Computed values

| Compound | Symmetry | System | Functional | Remark | Result | experimental value |
|---|---|---|---|---|---|---|
| LiO₂I | Cmcm | - | r2SCAN+D3(BJ) | - | conduction-band effective mass 0.60 m_0 | - |
| NbRu₅CoAl₅ | I4̄m2 | at 3 GPa | DFT-r2SCAN | - | electronic DOS in a window of about ±0.4 eV centered on the Fermi energy 0.520 states/eV per atom | - |
| TaIrCuAl₅ | P3m1 | - | PET-OMat-S (machine-learned potential) | - | ΔHf -0.3 eV/atom | - |
| Cd₃Zn₃S₂Se₄ | Pm | under biaxial strain of -0.8% in the (001) plane | DFT-r2SCAN | - | average volume per atom 24 A^3/atom | - |
| C10H10I2N2Pd | C2/m | - | r2SCAN+rVV10 | - | average volume per atom 13 A^3/atom | volume 13.68 Å³/atom (293 K, diffraction) |
| MnGa₂SbO₈ | Cmmm | at 10 GPa | PBEsol+DMFT | - | maximum long-time d-shell magnetic moment in the paramagnetic phase 2.226 μ_B; maximum instantaneous local moment of a d shell 2.637 μ_B; quasiparticle mass enhancement 1.949 | - |
| Mg₂AlBiO₆ | R3 | (0001)-plane biaxial strain: +1.6%, cell clamped out of plane | DFT-r2SCAN | - | calculated direct band gap 1.984 eV | - |
| LiBa2RuO6 | I4/mmm | on the lattice of LiSr2RuO6 | PBEsol+DMFT | - | maximum long-time d-shell magnetic moment in the paramagnetic phase 0.370 μ_B; maximum instantaneous local moment of a d shell 1.722 μ_B; quasiparticle mass enhancement 1.195 | - |
| Sc₂InGa₂N₅ | R3m | at 1.5 GPa | DFT-r2SCAN | - | average volume per atom 11 A^3/atom | - |
| Sc₂TiGe | Cmcm | - | DFT-PBEsol | doubtful: it relaxed to a cell whose proportions differ from the given one's by over 8% | lowest ω_opt(Γ) (< 0 if imaginary) 72.61 cm-1 | - |
| Sr₂Pd₄As₃ | I4̄m2 | at 6 GPa | DFT-HSE06 | - | electronic DOS in a window of about ±0.2 eV centered on the Fermi energy 0.249 states/eV per atom | - |
| Ta₂Si | I4/mcm | +0.8% [110] uniaxial strain | DFT-PBEsol | - | average volume per atom 16 A^3/atom | - |